Simulation summary

TiRh8 (I4/mmm), (110) surface / r2SCAN / work function 4.8 eV
Fe5Ga2B2 (iron gallium boride) (Cmce) / r²SCAN+DMFT at 600 K with a fixed double counting / magnetic-ion contribution to the states at the poorer edge of the DMFT gap (0 if there is no gap or a wide band sets it) 0.00 %
Fe2TiAl intermetallic (Fm-3m), (311) slab / r2SCAN / work function 3.8 eV
TiMoC2 (titanium molybdenum carbide) (R-3m) / the relaxation of a second structure type (r²SCAN) / DFT-calculated bandgap of the chalcopyrite phase 0.00 eV
ordered V3Sn0.5Si0.5 (Pm-3) / r2SCAN / formation energy -0.3 eV/atom
BrPZn2 (I-42d) / r2SCAN / V/N 23 Å3/atom
C6F8 (P21/c), (110) slab / r²SCAN+D4 / surface energy σ 0.1 J m⁻²
As2Ni5O12 (P-1), double counting: following, kelvin: 600 / r²SCAN+DMFT at 600 K, paramagnetic / largest long-lived local moment along one axis in paramagnetic DMFT 1.74 Bohr magnetons
Li2Mg3Si2 (lithium magnesium silicide) (R-3m), (01-15) slab / r2SCAN / work function 3.6 eV
MnFeP2 (manganese iron phosphide) (P21/m) / r2SCAN / formation energy -0.5 eV/atom
LiCl·H2O (Cmcm) / r²SCAN+rVV10 / bulk modulus B 32 GPa
Sc3P2 (scandium phosphide) (Pnma) / PBEsol / formation energy -1.3 eV/atom
MgCd2S3 (magnesium cadmium sulfide) (Cmc21), (010) slab / r2SCAN / surface energy σ 0.5 J m⁻²
Ca3Ni2 (C2/m) / r2SCAN / formation energy 0.0 eV/atom
Sr2Cu6P5 (strontium copper phosphide) (I4/mmm) / r2SCAN / V/N 16 Å3/atom; vs observed: volume = 16.06 Å³/atom (293 K, diffraction)
Ti2TaGe2 (titanium tantalum germanide) (P4/mbm) / r2SCAN / bulk modulus B 163 GPa